formula & space group & system & functional & remark & calculated band gap [eV] & experiment \\
\hline
cubic AlCNi3 & Pm-3m, no. 221 & +4.5% strain along the [110] axis, no transverse cell relaxation & DFT-LDA & - & 0.0 & - \\
monoclinic ordered In0.25Al0.75N & Cm, no. 8 & -1.5% [010] uniaxial strain & HSE06@PBE & - & 3.4 & - \\
rhombohedral ordered Cd0.5Zn0.5Se & R3m, no. 160 & (0001)-plane biaxial strain: +4.5%, cell clamped out of plane & GLLB-SC & - & 1.4 & unstrained Cd0.5Zn0.5Se (alloy, F-43m): band gap = 2.1 eV (experimental value quoted from Adachi's 2009 compilation) \\
orthorhombic HfTiN & Pmn2_1, no. 31 & -0.8% [010] uniaxial strain & DFT (PBE) & - & 0.0 & - \\
hexagonal NaNbO2 & P6_3/mmc, no. 194 & - & GW (G0W0 from PBE) & - & 2.2 & - \\
rhombohedral AgTaO3 & R-3c, no. 167 & - & HSE06 hybrid DFT & - & 3.2 & - \\
Zn4Bi2S & P4/mmm & - & DFT (PBE) & - & 0.0 & - \\
tetragonal AlPO4 & I-4, no. 82 & biaxial ε∥ = -0.75%, (001) plane & DFT (PBEsol) & - & 5.8 & unstrained AlPO4 (phase not stated): optical gap = 8.1 eV \\
orthorhombic ordered Sn0.2Si0.8C & Imm2, no. 44 & biaxial ε∥ = +0.5%, (001) plane & HSE06@PBE & - & 1.8 & - \\
rhombohedral AlBNAs & R3m, no. 160 & in the AlBNP lattice & revPBE+D3(BJ) & doubtful: so small a gap may close between the k-points & 0.0 & - \\
tetragonal YAgTe2 & P-42_1m, no. 113 & +1% [110] uniaxial strain & GLLB-SC & - & 1.6 & - \\
monoclinic RbFePBr & Cc, no. 9 & +3% strain along the [001] axis, no transverse cell relaxation & DFT (PBEsol) & doubtful & 0.0 & - \\
β-SiC & - & +2.4% [001] uniaxial strain & PBE0 & - & 2.9 & unstrained SiC (β (cubic, 3C), F-43m): band gap = 2.3 eV \\
tetragonal Ba2ZrTiO6 & P4/mmm, no. 123 & - & HSEsol & - & 3.7 & Ba2ZrTiO6 (alloy, Pm-3m): band gap = 3.3 eV (diffuse reflectance) \\
zinc-blende InSb & F-43m & +2% biaxial strain in the (111) plane, other dimensions held & HSE06 hybrid DFT & doubtful: the gap is so narrow that the bands may be crossed or inverted & 0.0 & unstrained InSb (F-43m): band gap = 0.16 eV \\
trigonal Al3SbAs2 & P3m1, no. 156 & - & GLLB-SC & - & 1.4 & - \\
AuCuSn2 & R-3 & +1% biaxial strain in the (0001) plane & PW91 & - & 0.0 & - \\
trigonal MgCd2Zn3Se6 & P31m, no. 157 & - & DFT (PBEsol) & - & 1.1 & - \\
rhombohedral BaSnO2F2 & R3m, no. 160 & - & DFT (PBEsol) & - & 1.3 & - \\
orthorhombic WTiO4 & Cmmm, no. 65 & under 2 GPa pressure & DFT (PBEsol) & - & 0.0 & - \\
trigonal TiSnS3Se & P3m1, no. 156 & biaxial ε∥ = +0.8%, (0001) plane & PBE+D3(BJ) & - & 0.0 & - \\
cubic CsPbF3 & - & +1% strain along the [111] axis, no transverse cell relaxation & HSE06@PBE & - & 3.4 & - \\
monoclinic ordered HfSe1.75Te0.25 & Cm, no. 8 & in the Pt4Se7Te lattice & optB88-vdW & doubtful: it relaxed to a cell whose proportions differ from the given one's by over 8% & 0.0 & - \\
monoclinic Pb2Se2VO8Cl & P2_1, no. 4 & under 6 GPa pressure & HSE06 hybrid DFT & - & 2.0 & Pb2Se2VO8Cl (monoclinic) at ambient pressure: band gap = 2.41 eV \\
rhombohedral KNbO3 & R-3, no. 148 & - & DFT (PBE) & - & 4.0 & - \\
trigonal PdAuSn2 & P-3m1, no. 164 & -1% [0001] uniaxial strain & DFT (PBEsol) & - & 0.0 & - \\
tetragonal AlB3N4 & P-4m2, no. 115 & biaxial ε∥ = -1.5%, (110) plane & r2SCAN meta-GGA & - & 3.8 & - \\
Cd4SSe2Te & P3m1 & -1% biaxial strain in the (0001) plane & HSE06 hybrid DFT & - & 0.6 & - \\
orthorhombic ZrGe2O6 & C222, no. 21 & - & HSE06@PBE & - & 6.0 & - \\
orthorhombic HgBi2 & Fmmm, no. 69 & - & HSE06 hybrid DFT & - & 0.0 & - \\
Li4PCl & R-3m & +2% biaxial strain in the (0001) plane, other dimensions held & GW (G0W0 from PBE) & - & 1.9 & - \\
tetragonal ordered Sn0.5Ge0.5O & P4mm, no. 99 & - & DFT-LDA & - & 0.7 & - \\